DFT results

According to GFN1-xTB (tight binding), fcc Pt has an elastic modulus C11 of 198.3 GPa, an elastic modulus C12 of 191.1 GPa and an elastic modulus C44 of -24.12 GPa. In the lab, it shows a C11 of 346.7 GPa (single crystal, 300 K), a C12 of 250.7 GPa (cubic, single crystal) and a C44 of 76.5 GPa (fcc).

According to DFT (PBEsol), Co2ZnS4 [Fd-3m, cubic] (uniaxial strain ∥ [001]: +1%) has an atomic volume of 15.3 Å³ per atom.

According to DFT-LDA, SnWSe4 [P-6m2, hexagonal] has a density of states within about 0.2 eV of the Fermi energy of 0.331 states/eV per atom.

At the r2SCAN meta-GGA level, CuPbCs2Br6 [Fm-3m, cubic] (remark: doubtful) shows a density of states within about 0.2 eV of the Fermi energy of 0.223 states/eV per atom.

According to MACE-MPA-0 (machine-learned potential), Ga5InN4As2 [Cm, monoclinic] (uniaxial strain ∥ [010]: -3%) has a strain energy of 3.801 meV atom⁻¹ and an axial stress under uniaxial loading (tensile positive) of -2.517 GPa.

At the DFT (PBE) level, CsCl-type AlRu shows an atomic volume of 13.5 Å³ per atom. In the lab, AlRu (Pm-3m) shows a volume of 13.39 Å³/atom (diffraction).

At the r2SCAN meta-GGA level, TiMgO3 [C2/m, monoclinic] (+3% (001) biaxial strain, out-of-plane dimension fixed) shows an electron effective mass of 4.86 m_0.

At the DFT (PBE) level, GaAlP2 [P3m1, trigonal] (biaxially strained by -1% in the (0001) plane) shows a lattice parameter a of 3.843 Å, a lattice parameter c of 6.414 Å, a mass per unit volume of 3.212 g cm⁻³, a mean nearest-neighbor separation of 2.365 Å, a minimum distance from Al to its nearest neighbors of 2.362 Å and a distance from Al to its farthest first-shell neighbor of 2.388 Å.

According to revTPSS, ZrTaC [P3m1, trigonal] (constrained to the TaVC lattice) has a density of states within about 0.2 eV of the Fermi energy of 0.602 states/eV per atom and an average band velocity magnitude at E_F of 4.024 10⁵ m/s.

At the DFT (PBEsol) level, Al2Ga2N3As [Pm, monoclinic] (+2% strain along [100], no Poisson relaxation) shows a density of states within about 0.2 eV of the Fermi energy of 0.068 states/eV per atom, a strain energy of 4.044 meV atom⁻¹ and an axial stress under uniaxial loading (tensile positive) of 4.884 GPa.

At the LDA+SOC level, Ni2PdPtSi4 [Pm, monoclinic] (biaxially strained by -3.6% in the (010) plane) shows a density of states within about 0.2 eV of the Fermi energy of 0.320 states/eV per atom.

According to PET-OMat-S (machine-learned potential), an isolated sheet of AlScO3 (remark: without LO-TO splitting) has a highest optical phonon frequency at Γ of 819 cm-1.